Within PBE, O7 Sb2 Sn2 in #227 is found to have an average volume per atom of 13.7 A^3/atom. A sheet of rhombohedral graphite (carbon) (number of layers: 3) was studied in MS2 (remark: doubtful), where its E_vac − EF equals 4.07 eV. Experiment gives C (graphene, P63/mmc) a work function of 4.6 eV (monolayer). Within PET-OMat-S (machine-learned potential), the (10-10) surface of ZrTiN2 in R-3m (4.5 Å film) is found to have a specific surface energy of 2.46 J/m^2. Within PBEsol, Cu replacing Cd in Cd1 H2 O2 in #8 (1/6 substitution) (remark: doubtful: the result may have an error that comes from the set-up or the analysis) is found to have an average nearest-neighbor distance at the 6-coordinate dopant site of 2.120 Å. The (100) surface of Pd4S in P-421c (5.1 Å film) was studied in r2SCAN, where its calculated Eg equals 0.00 eV. Se replacing I in ordered RbBr₀.₅I₀.₅ in #123 (1/8 substitution) was studied in PBEsol, where its cell length a equals 4.996 Å, its lattice constant c equals 7.069 Å, its average nearest-neighbor distance at the 6-coordinate dopant site equals 3.460 Å and its atomic volume change ΔΩ/Ω0 equals -1.147 %. The (110) surface of SnGe in F-43m (8.7 Å film, hydrogen-capped) was studied in PBEsol, where its surface energy referenced to the bulk and molecular H₂ equals 0.431 J/m^2. Within PBEsol, the (010) surface plane of CuAl₂ (copper dialuminide) in #65 (5.8 Å slab) is found to have a mean nearest-neighbour (NN) spacing of 2.629 Å, a slab thickness between the outermost nuclei of 4.237 Å and a shortest interatomic distance of 2.565 Å. A sheet of Y2GeI2 in R-3m (2 layers) was studied in PBE+D3(BJ), where its ionisation energy equals 4.49 eV. A (110) film of KNaH2 (about 10 Å thick ({100} on the underlying cubic axes)) was studied in HSE06@PBE, where its calculated minimum vertical band gap equals 3.964 eV. N replacing O (4-fold site) in m-hafnium oxide (1/16 substitution) was studied in PBEsol, where its substitutional energy equals 5.52 eV. ordered Al₁.₅Ga₀.₅P₀.₅Sb₀.₅Bi in #8 was studied in LAK (remark: doubtful: it includes the strain energy of another functional's geometry), where its formation energy from the elements equals -0.13 eV/atom. Within LDA, the neutral Ti self-interstitial in ordered Hf₀.₅Ti₀.₅Si in #26 (32-atom supercell, referenced to the pure elements) is found to have a defect formation energy of 4.12 eV. Within LDA, S replacing F in ordered Ba₀.₅Ca₀.₅FCl in #99 (1/8 substitution) is found to have a cell spin magnetic moment of 1 μ_B and a maximum site-projected spin moment of 0.449 μ_B. Within PBEsol, zinc blende aluminum phosphide(110) surface in #216 (11.6 Å slab) is found to have an ionisation energy of 5.73 eV. Mg4 Pd1 Zn1(100) surface in #12 (20.2 Å slab) was studied in PBE, where its mean nearest-neighbour (NN) spacing equals 2.767 Å, its slab thickness between the outermost nuclei equals 18.18 Å and its shortest interatomic distance equals 2.735 Å. Within PBEsol, Ba1 Ca2 S3(112̄0) surface in #164 (6.2 Å slab) is found to have an electron affinity (EA) of 2.44 eV. Neutral antisite Al on the Ru sublattice in TiSi2-type RuAl₂ (24-atom supercell, Ru-rich conditions) was studied in SevenNet-0 (machine-learned potential), where its defect formation energy equals 3.18 eV. The (11-20) surface of CoAl in R-3m (5.4 Å film) was studied in LDA, where its density of states within about 0.2 eV of the Fermi energy equals 1.049 states/eV per atom, its spin polarization P close to the Fermi level equals -48.28 % and its maximum site-projected spin moment equals 0.983 μ_B. BeGeAsP in I212121 was studied in PBEsol, where its transverse sound velocity vt of the polycrystalline aggregate equals 3.724 km s⁻¹ and its elastic Debye temperature θD equals 463.4 K. B replacing Ga (site 1 of 2) in ordered Ga₀.₅Al₀.₅N in #8 (1/8 substitution) was studied in SevenNet-l3i5 (machine-learned potential), where its substitutional energy equals 0.65 eV. A (001) film of Au (gold) (thickness ≈ 10 Å, Fe substituted for the outermost Au) was studied in PBE, where its mean nearest-neighbour (NN) spacing equals 2.744 Å, its thickness between the outermost atoms equals 7.718 Å and its substituent–host NN distance in the slab equals 2.696 Å. Within PBEsol, Al substituting for Cu in Ni2Cu2N in P4/mmm (8.33% Al) (remark: doubtful) is found to have a density of states within about 0.4 eV of the Fermi energy of 0.571 states/eV per atom. The (001) surface plane of FeB (iron monoboride) in #62 (5.9 Å slab) was studied in PBEsol, where its mean nearest-neighbour (NN) spacing equals 1.889 Å, its slab thickness between the outermost nuclei equals 4.884 Å and its shortest interatomic distance equals 1.678 Å.